DFT results

Task: estimate the DFT (r2SCAN) result for SrNi3Ga2 (space group P6/mmm).
Answer: magnetic moment 0.0 Bohr magnetons per atom

Q: What does r²SCAN+rVV10 give for NbLaGe$_{3}$ (space group P6$_{3}$/mmc, #194)?
A: The magnetic moment is 0.0 Bohr magnetons per atom.

Q: What does DFT (r2SCAN) give for NiCo$_{2}$ (space group Pnma, #62)?
A: The magnetic moment is 1.5 Bohr magnetons per atom.

Q: What does DFT (r2SCAN) give for MnAsO4 (space group P21/c)?
A: The magnetic moment is 0.0 Bohr magnetons per atom.

Q: What does hybrid DFT (HSE06) give for MoNaRb$_{2}$Cl$_{6}$ (space group Fm$\bar{3}$m, #225)?
A: The magnetic moment is 0.0 Bohr magnetons per atom.

Q: What does r²SCANh give for Nb$_{2}$Sr$_{3}$O$_{8}$ (space group R$\bar{3}$m, #166)?
A: The magnetic moment is 0.0 Bohr magnetons per atom.

Task: estimate the DFT (r2SCAN) result for Y$_{2}$WO$_{6}$ (yttrium oxytungstate) (space group P2/c, #13).
Answer: magnetic moment 0.0 Bohr magnetons per atom

Q: What does hybrid DFT (HSE06) give for LaKTe$_{2}$ (space group R$\bar{3}$m, #166)?
A: The magnetic moment is 0.0 Bohr magnetons per atom.

Task: estimate the DFT (r2SCAN) result for inverse perovskite Sm3InN (remark: 4f moments left out).
Answer: magnetic moment 0.0 Bohr magnetons per atom

Task: estimate the DFT (r2SCAN) result for L12 Pt$_{3}$Ti (space group Pm$\bar{3}$m, #221).
Answer: magnetic moment 0.0 Bohr magnetons per atom

Q: What does DFT (r2SCAN) give for InAu$_{4}$La (space group F$\bar{4}$3m, #216)?
A: The magnetic moment is 0.0 Bohr magnetons per atom.

Task: estimate the DFT (r2SCAN) result for Gd$_{2}$NaTe$_{3}$ (space group Immm, #71).
Answer: magnetic moment 0.0 Bohr magnetons per atom

Task: estimate the DFT (r2SCAN) result for CaPd3Si2 (space group C2/m).
Answer: magnetic moment 0.0 Bohr magnetons per atom

Q: What does DFT (r2SCAN) give for PuSb (plutonium antimonide) (space group P4/mmm, #123) (remark: the magnetic order is undecided)?
A: The magnetic moment is 0.0 Bohr magnetons per atom.
Experimentally, PuSb (Fm-3m) has a saturation moment per atom of 0.34 μB (single crystal, 5 K, SQUID magnetization).

Task: estimate the DFT (r2SCAN) result for LuFe2ScO6 (space group P3).
Answer: magnetic moment 0.0 Bohr magnetons per atom

Task: estimate the r²SCAN+rVV10 result for Mg2In2Se5 (space group P-3m1).
Answer: magnetic moment 0.0 Bohr magnetons per atom

Q: What does r²SCAN+rVV10 give for InZn$_{2}$Se$_{4}$ (space group I$\bar{4}$, #82)?
A: The magnetic moment is 0.0 Bohr magnetons per atom.

Q: What does hybrid DFT (HSE06) give for MoBa$_{3}$O$_{6}$ (space group P2$_{1}$/c, #14)?
A: The magnetic moment is 0.0 Bohr magnetons per atom.

Task: estimate the DFT (r2SCAN) result for InPd$_{3}$Sr$_{3}$ (space group Cmcm, #63).
Answer: magnetic moment 0.0 Bohr magnetons per atom

Q: What does hybrid DFT (HSE06) give for Sn$_{2}$Te$_{3}$ (space group Pnma, #62)?
A: The magnetic moment is 0.0 Bohr magnetons per atom.

Q: What does r²SCAN+rVV10 give for CuGe$_{2}$As$_{3}$ (space group Cc, #9)?
A: The magnetic moment is 0.0 Bohr magnetons per atom.

Q: What does r²SCAN+U give for tetragonal calcium wolframate?
A: The magnetic moment is 0.0 Bohr magnetons per atom.

Q: What does DFT (r2SCAN) give for GaCu$_{5}$P (space group P4/mmm, #123)?
A: The magnetic moment is 0.0 Bohr magnetons per atom.

Task: estimate the DFT (r2SCAN) result for Ho$_{3}$PS$_{2}$ (space group Immm, #71) (remark: 4f moments left out).
Answer: magnetic moment 0.0 Bohr magnetons per atom